Computed values

crystal & space group & case & theory & remark & result & measured \\
\hline
MnGa$_{4}$ & Im$\bar{3}$m, no. 229 & neutral $\mathrm{Mn_{i}}$ center, 30-atom cell, Mn-rich growth conditions & TPSS & doubtful: it includes the strain energy of another functional's geometry & defect formation energy 0.77 eV & - \\
YSc$_{3}$B$_{8}$ & P6/mmm, no. 191 & neutral $\mathrm{C_{i}}$ center, 24 atoms/cell & rSCAN & - & density of states within about 0.4 eV of the Fermi level 0.268 states/eV per atom & - \\
ordered Mg$_{0.5}$Cd$_{0.5}$S(11$\bar{2}$0) slab & P3m1, no. 156 & 8.2 Å thick & PET-OMAD-S (machine-learned potential) & - & surface energy 0.47 J/m2 & - \\
InAlO3 & R3c & - & SevenNet-l3i5+D3(BJ) (machine-learned potential) & - & energy of formation -2.33 eV/atom & - \\
InTaS$_{2}$Se$_{2}$ & P2$_{1}$/c, no. 14 & $\mathrm{As_{S}}$ center, 6.25% As-doped & r2SCAN meta-GGA & doubtful: the average over energy may be far from the value at the Fermi level itself, and can even change the other way & density of states within about 0.4 eV of the Fermi level 0.242 states/eV per atom & - \\
Pd4Ni2Sn2Ge & Pm & - & optB88-vdW & doubtful: the cell and its end members may not have kept one structure & energy of mixing from Pd4Ni2Ge3 and Pd4Ni2Sn3 in the Amm2 structure 14.72 meV/atom & - \\
Ni$_{3}$Fe(100) slab & I4/mmm, no. 139 & 5.3 Å thick & DFT-LDA & - & calculated band gap 0.00 eV & - \\
Ga$_{4}$Al$_{2}$N$_{3}$P$_{3}$ & P3m1, no. 156 & neutral $\mathrm{P_{i}}$ center, 36 atoms/cell & GGA-PBEsol & doubtful: the moment doesn't fit the electron count, so bands are partly filled on this k-mesh & net spin moment of the cell 0.775 μB; largest spin moment on one atom 0.147 μB & - \\
MoTe2 & - & neutral Mo vacancy in a sheet, 36-atom cell, Te-rich & DFT-LDA & doubtful: it includes the strain energy of another functional's geometry & defect formation energy 2.11 eV & - \\
W2Mo & I4/mmm & (001) surface, 18.9 Å film & GGA-PBEsol & - & surface energy 4.39 J/m2 & - \\
zinc-blende GaP(110) slab & F$\bar{4}$3m, no. 216 & 9.6 Å thick & GGA-PBE & - & ionization energy 5.29 eV & ionisation energy 5.95 eV ((110) face) \\
SrZnAlSi2 & P3m1 & (11-20) surface, 4.2 Å film & SevenNet-l3i5 (machine-learned potential) & - & surface energy 0.81 J/m2 & - \\
Ni$_{8}$SnGeSi$_{6}$ & Amm2, no. 38 & - & WC & - & energy of formation -0.38 eV/atom & - \\
B1 MgO & - & neutral $\mathrm{H_{i}}$ center, 32 atoms/cell & HSE06@PBE & - & calculated gap between filled and empty levels 2.464 eV; net spin moment of the cell 1 μB; largest spin moment on one atom 0.191 μB & - \\
CoNi$_{2}$Cu(110) slab & Pmm2, no. 25 & 8.0 Å thick & GGA-PBEsol & - & mean distance to the nearest neighbour 2.399 Å; distance between the film's outermost nuclei 6.188 Å; shortest distance between two atoms 2.348 Å & - \\
InGaSc$_{2}$O$_{6}$ & Cm, no. 8 & - & GGA-PBE & - & density 4.999 g/cm³; mean distance to the nearest neighbour 2.013 Å; lattice constant a 11.50 Å; lattice constant b 3.195 Å; lattice constant c 6.950 Å; β of the conventional cell 105.6 ° & - \\
NaPd3O4 & Pm-3n & Pb substituting for Na, 1 in 4 & GGA-PBE & doubtful & mean distance from the doped site to its 8 nearest neighbours 2.461 Å & - \\
GeO$_{2}$(001) slab & I4$_{1}$/amd, no. 141 & 13.7 Å thick & PBE+D3(BJ) & - & calculated band gap 0.00 eV & bulk GeO2 (rutile, P42/mnm): band gap 4.68 eV (10 K, optical absorption) \\
ZrN(10$\bar{1}$0) slab & P6$_{3}$/mmc, no. 194 & 8.2 Å thick & r2SCAN meta-GGA & doubtful: it includes the strain energy of another functional's geometry & surface energy 2.19 J/m2 & - \\
TiNbSi$_{4}$(110) slab & F222, no. 22 & 4.1 Å thick & GGA-PBE & - & work function 4.15 eV & - \\
Zn$_{6}$SeTe$_{5}$(100) slab & C2, no. 5 & 12.7 Å thick & GGA-PBEsol & - & mean distance to the nearest neighbour 2.534 Å; distance between the film's outermost nuclei 11.03 Å; shortest distance between two atoms 2.399 Å & - \\
InGaAl2N4 & I-4 & (100)-oriented surface, 9.2 Å thick layer & HSE06@PBE & - & calculated band gap 1.37 eV & - \\
MgCu$_{2}$SnSe$_{4}$(100) slab & C2/m, no. 12 & 6.3 Å thick & PET-OMAD-S (machine-learned potential) & - & surface energy 0.42 J/m2 & - \\
BeMg$_{2}$S$_{2}$Se & P3m1, no. 156 & neutral $\mathrm{Mg_{Be}}$ center, relative to the pure elements, supercell of 24 atoms & revPBE & doubtful: it includes the strain energy of another functional's geometry & defect formation energy -1.20 eV & - \\
Fe2Ni & I4/mmm & Cr substituting for Fe, under -2% of biaxial strain in the (001) plane, 1 in 18 & GGA-PBE & doubtful & density of states within about 0.4 eV of the Fermi level 0.863 states/eV per atom; spin polarisation near the Fermi level -17.76 %; net spin moment of the cell 43.47 μB; largest spin moment on one atom 2.470 μB & - \\
TaMo(100) slab & Cmmm, no. 65 & 11.2 Å thick & EAM (force field) & - & surface energy 2.49 J/m2 & - \\
Hf$_{2}$ZrTiN$_{4}$ & P2/m, no. 10 & - & GGA-PBEsol & - & density of states within about 0.4 eV of the Fermi level 0.385 states/eV per atom & - \\
BaSnS$_{2}$(010) slab & P2$_{1}$/c, no. 14 & 6.0 Å thick & HSE06@PBE & - & ionization energy 4.29 eV & - \\
CrF$_{3}$ & R$\bar{3}$c, no. 167 & neutral $\mathrm{Cr_{i}}$ center, 32 atoms/cell & GGA-PBEsol & - & net spin moment of the cell 30 μB; largest spin moment on one atom 3.086 μB & - \\
InGaSbAs & P3m1 & - & GGA-PBEsol & - & volume 28.5 Å³/atom & - \\
W$_{4}$Re & R$\bar{3}$m, no. 166 & - & MACE-MPA-0 (machine-learned potential) & - & volume 15.8 Å³/atom & - \\
ordered TiGe$_{0.25}$Si$_{1.75}$ & C2, no. 5 & neutral $\mathrm{Ge_{Ti}}$ center (site 1 of 3), 24 atoms/cell & GGA-PBE & - & density of states within about 0.4 eV of the Fermi level 0.399 states/eV per atom & - \\